First-principles data

When an As-for-S substitution (site 5 of 6) in WVS₃Te [P3m1, no. 156] (1 out of 18) is calculated with HSE06+D3(BJ) (remark: doubtful: the run may have ended in a false, metastable or unconverged electronic or spin state), the net magnetic moment of the simulation cell (spin only) is 2.99 Bohr magnetons. We ran optPBE-vdW on a Sn-for-Pb substitution (site 3 of 4) in MgPb₇Se₈ [P1̄, no. 2] (1 out of 14) (remark: doubtful: it includes the strain energy of another functional's geometry) and found that its energy of substitution is 0.26 eV. We ran rSCAN on the (100) surface of Ag2TlAsS4 [I222] (10.0 Å film) (remark: doubtful: it includes the strain energy of another functional's geometry) and found that its γ_surf is 0.22 J m-2. When Fe substituting for Cu (site 1 of 2) in Cu3AsS4 [I-42m] (1 in 12) is calculated with DFT-HSE06, the electronic density of states near the Fermi level (within about 0.4 eV) is 0.139 states/eV per atom, the spin polarisation in the vicinity of the Fermi level is -6.52 %, the net magnetic moment of the simulation cell (spin only) is 3.728 Bohr magnetons and the highest spin magnetic moment among all atomic sites is 3.440 Bohr magnetons. When a neutral Ga vacancy (site 2 of 5) in Sc₃ZrGa₁₂ [P4/mmm, no. 123] (32-atom supercell) is calculated with SOGGA (remark: doubtful), the electronic density of states near the Fermi level (within about 0.4 eV) is 0.354 states/eV per atom. When Hf₂Fe₇ [C2/m, no. 12] is calculated with DFT-PBEsol, the lattice constant a is 4.735 Å, the unit cell dimension b is 8.195 Å and the lattice parameter c is 6.156 Å. We ran DFT-PBEsol on Ag₂In₂SeTe₃ [C2, no. 5] and found that its E_f is -0.25 eV per atom. We ran DFT-r2SCAN on La₄InTe₃ [I4/mmm, no. 139] and found that its lattice constant a is 6.518 Å and its lattice parameter c is 13.08 Å. When the (11-20) surface of Hf3ZrCN2 [R3m] (8.0 Å film) is calculated with DFT-HSE06, the theoretical VBM–CBM gap is 0.00 eV. When a N-for-O substitution (6-fold site) in orthorhombic La₂CoO₄ (1 out of 16) is calculated with HSE03, the highest spin magnetic moment among all atomic sites is 2.561 Bohr magnetons. We ran DFT-r2SCAN on a Si-for-As substitution (next to 6 Nb) in TaNbCAs [P6̄m2, no. 187] (1 out of 8) and found that its electronic density of states near the Fermi level (within about 0.4 eV) is 0.310 states/eV per atom. When a neutral Tl vacancy (6-fold site) in Tl₅Te₃ [I4/mcm, no. 140] (supercell size: 32 atoms, chemical potential limit: Tl-rich) is calculated with PET-OMat-S (machine-learned potential), the E_form is 1.22 eV. We ran DFT-PBEsol on the (001) surface of LaBiO₄ [C2/c, no. 15] (4.1 Å thick film) and found that its ionisation energy is 5.95 eV. When the (100) surface of WZnAl₂ [I4̄m2, no. 119] (3.7 Å thick film) is calculated with DFT-HSE06 (remark: doubtful: it includes the strain energy of another functional's geometry), the γ_surf is 2.27 J m-2. When a (001) film of SrIrIn2 (about 8 Å thick, with Cd for the outermost In) is calculated with DFT (LDA), the work function Φ is 3.44 eV. We ran DFT-r2SCAN on the (101) surface of RhNi2Zn3 [P4/mmm] (5.5 Å film) and found that its electronic density of states near the Fermi level (within about 0.2 eV) is 0.628 states/eV per atom. When a neutral O vacancy in Zr4C2NO [R-3m] (32-atom cell, from the pure elements) is calculated with r²SCAN+D3(BJ), the E_form is 5.22 eV. We ran DFT-r2SCAN on the (100) surface of Ag2CuPS4 [I-4] (11.1 Å film) and found that its ⟨dNN⟩ is 2.178 Å, its distance between the top and bottom atomic planes of the slab is 11.65 Å and its minimum atomic pair distance r_min is 1.994 Å. When a (100) film of MnAu3 (about 8 Å thick) is calculated with PBEsol+DMFT, the largest persistent d-electron local moment in the paramagnet is 4.067 Bohr magnetons and the max. instantaneous d moment is 4.126 Bohr magnetons. When the (110) surface of Ca₂Ti₂SnO₈ [C2/m, no. 12] (10.5 Å thick film) is calculated with DFT-PBEsol, the γ_surf is 0.88 J m-2. We ran MACE-MPA-0 (machine-learned potential) on Sc₂TaNbGe₂ [P4̄m2, no. 115] (remark: doubtful: the cell is unstable against strain in DFT) and found that its elastic constant C44 is 58.77 GPa and its VRH Poisson's ratio is 0.374. When a neutral Cl vacancy in SrClBr [P4/nmm, no. 129] (24-atom supercell, referenced to the pure elements) is calculated with DFT-r2SCAN, the E_form is 4.88 eV. When a 2D form of monoclinic GaTe [C2/m, no. 12] (1-layer) is calculated with PBE0@PBE, the theoretical lowest direct band-gap energy E_dir is 2.775 eV. Experiment gives GaTe (C2/m) a band gap of 1.67 eV (nanostructure, 4 layers, room-temperature photoluminescence peak). When La₃Si₂C₂ [I4/mmm, no. 139] is calculated with PET-OMat-S (machine-learned potential), the volume is 21.6 A^3/atom. We ran DFT-HSE06 on a Hg-for-In substitution in LaNi₂In [Pmma, no. 51] (1 out of 8) and found that its electronic density of states near the Fermi level (within about 0.4 eV) is 0.417 states/eV per atom. We ran DFT-PBEsol on MgZrRhZn [F4̄3m, no. 216] and found that its lowest ω_opt(Γ) (< 0 if imaginary) is 105.4 cm⁻¹. We ran PET-OMat-S (machine-learned potential) on a neutral Ta vacancy (site 2 of 2) in Ta₃PbS₆ [P6₃/mcm, no. 193] (40-atom supercell, referenced to the pure elements) and found that its E_form is 4.06 eV. When a neutral Zn vacancy (site 4 of 4) in ScHf₃Zn₈ [P3m1, no. 156] (36-atom supercell, referenced to the pure elements) is calculated with r²SCAN+SOC (remark: doubtful: it includes the strain energy of another functional's geometry), the E_form is 2.00 eV. We ran DFT-PBEsol on Ge substituting for Si in HfRh4Zn2Si [P4/mmm] (1 in 4) and found that its electronic density of states near the Fermi level (within about 0.4 eV) is 0.249 states/eV per atom. We ran r²SCAN+rVV10 on thortveitite-type Sc₂Ge₂O₇ [C2/m, no. 12] and found that its theoretical largest Eg near the Fermi energy is 5.057 eV and its theoretical HOMO-LUMO gap is 5.057 eV. We ran DFT-r2SCAN on the (001) surface of CuPbAsO₄ [P1̄, no. 2] (15.0 Å thick film) and found that its γ_surf is 0.78 J m-2. We ran DFT-r2SCAN on a Mo-for-Zr substitution (site 2 of 2) in Hf₄Zr₃N₈ [C2/m, no. 12] (1 out of 6) and found that its lattice constant a is 8.999 Å, its unit cell dimension b is 9.025 Å, its lattice parameter c is 6.365 Å, its mean distance between the dopant and its 6 nearest neighbours is 2.255 Å and its ΔV/V (per-atom volumes) is -1.375 %.